With r2SCAN+rVV10, we obtain for wittichenite BiCu3S3 a cohesive energy (Ec) of 3.74 eV per atom.
With BLYP, we obtain for indium sesquitelluride (In2Te3) [Imm2, #44] a lattice parameter a of 4.601 Å, a b lattice parameter of 13.903 Å and a lattice parameter c of 6.707 Å.
With vdW-DF3-opt2, we obtain for L12-ordered Fe3Pt a volume per atom of 12.7 Å³/atom. Experiment gives Fe3Pt (Pm-3m) a volume of 14.49 Å³/atom (diffraction).
Calculations on La5Si3 [I4/mcm, #140] with B3LYP yield a magnetization M of 0.03 Bohr magnetons per atom.
Calculations on orthorhombic PdSe2 [Pbca] (on the r2SCAN structure) with QSGW yield a calculated smallest valence-to-conduction band separation at the same k-point of 1.65 eV.
Calculations on AlTi4N3 MAX phase with revPBE (remark: without LO-TO splitting) yield a highest Γ-point phonon frequency of 584 1/cm. Experimentally, it has a highest zone-centre phonon of 596 cm⁻¹ (highest Raman-active mode, E1g, Raman spectroscopy).
Calculations on SrMn2As2 [P-3m1, #164] with B3LYP yield a spin moment per Mn atom of 4.26 μB. In experiments on it, the ordered moment is 3.6 μB (trigonal CaAl2Si2-type, for Mn, neutron diffraction).
Calculations on iron dibromide (FeBr2) [P-3m1, #164] with revTPSS yield a spin moment per Fe atom of 3.46 μB. In experiments on it, the ordered moment is 3.9 μB (for Fe).